Simulation summary

alpha-cristobalite SiO2 (space group P41212) (+2% biaxial strain in the (110) plane) was studied in r²SCAN (remark: without LO-TO splitting), where its highest Γ-point phonon frequency equals 1210 1/cm. When unstrained SiO2 (P41212) is measured, the highest zone-centre phonon is 1196 cm⁻¹ (powder, infrared spectroscopy).
Cs2CaMgP2 (space group P-4m2) was studied in PET-MAD-S 1.6 (machine-learned potential) (remark: without LO-TO splitting), where its highest Γ-point phonon frequency equals 296 1/cm.